Computed values

1. monoclinic MnScBr6 in C2/m, no. 12: r²SCAN+U+rVV10 average volume per atom 28.1 Å³/atom
2. La2IrIn8 in P4/mmm: DFT-r2SCAN average volume per atom 25.2 Å³/atom; vs measured: volume = 24.79 Å³/atom (293 K, diffraction)
3. CaPdP in I41md: DFT-r2SCAN average volume per atom 19.7 Å³/atom
4. orthorhombic BaCu4Si2 in Cmmm, no. 65: DFT-r2SCAN average volume per atom 17.9 Å³/atom
5. orthorhombic SrTbCuS3 in Cmcm, no. 63: DFT-r2SCAN average volume per atom 21.9 Å³/atom
6. triclinic NaMo3O4(PO4)3 in P-1, no. 2: r²SCAN+U average volume per atom 13.1 Å³/atom; vs measured: volume = 13.00 Å³/atom (diffraction)
7. tetragonal NbVSi2As2 in P4mm, no. 99: DFT-r2SCAN average volume per atom 15.2 Å³/atom
8. monoclinic Sc4SbPSe2 in P2/m, no. 10: DFT-r2SCAN average volume per atom 21.3 Å³/atom